Simulation summary

When Cu₂NiO₄ (copper nickel oxide) [Imma] is calculated with PW91, the calculated band gap Eg is 0.00 eV.

When KBiS2 [R-3m] is calculated with SCAN, the calculated band gap Eg is 1.58 eV. Measurements on KBiS2 (R-3m) find an optical gap of 1.55 eV (at room temperature, by diffuse reflectance, on a powder).

When ScInCd₂Al₂O₈ [Pm] (under an applied pressure of 3 GPa) is calculated with PBE, the calculated band gap Eg is 1.64 eV.

We ran r²SCAN on cubic SnTiO3 [Pm-3m] and found that its calculated band gap Eg is 1.27 eV. Experimentally, SnTiO3 (R-3) has a band gap of 1.82 eV (powder, diffuse reflectance).

When Al5P3As2 [I-4m2] is calculated with HSE06, the calculated band gap Eg is 2.13 eV.

We ran TPSS on InGa3Se2S2 [P3m1] (-1.5% biaxial strain in the (0001) plane) and found that its calculated band gap Eg is 1.41 eV.

When BSCCO-2212 (Bi₂Sr₂CaCu₂O₈) [I4/mmm] is calculated with r2SCAN+rVV10, the calculated band gap Eg is 0.00 eV.

When ordered Mg₂Ge₀.₅Si₀.₅O₄ [P3m1] (-1.6% uniaxial strain parallel to [0001]) is calculated with GLLB-SC, the calculated band gap Eg is 7.40 eV.

When zincblende ZrC is calculated with HSE03, the calculated band gap Eg is 0.79 eV.

When Re2SSe3 [Cm] is calculated with r²SCAN, the calculated band gap Eg is 0.00 eV.

We ran rev-vdW-DF2 on ordered InSe₀.₇₅S₀.₂₅ [P3m1] (under +2.25% shear between [112̄0] and [0001]) and found that its calculated band gap Eg is 0.31 eV.

We ran LDA on ZnAl2O4 spinel [Fd-3m] and found that its calculated band gap Eg is 4.01 eV.

We ran PBEsol on ScInGa₂O₆ (scandium indium gallium oxide) [R3] and found that its calculated band gap Eg is 2.77 eV.

When ordered VTa₀.₅Nb₀.₅O₄ [Imm2] (-2.4% uniaxial strain parallel to [010]) is calculated with PBE, the calculated band gap Eg is 0.00 eV.

We ran r²SCAN on RuIr₃Ni₂Si₃ (ruthenium iridium nickel silicide) [P3m1] (-2% uniaxial strain parallel to [0001]) and found that its calculated band gap Eg is 0.00 eV.

We ran LDA on AuGaH₄ (gold gallium hydride) [Cmmm] and found that its calculated band gap Eg is 0.00 eV.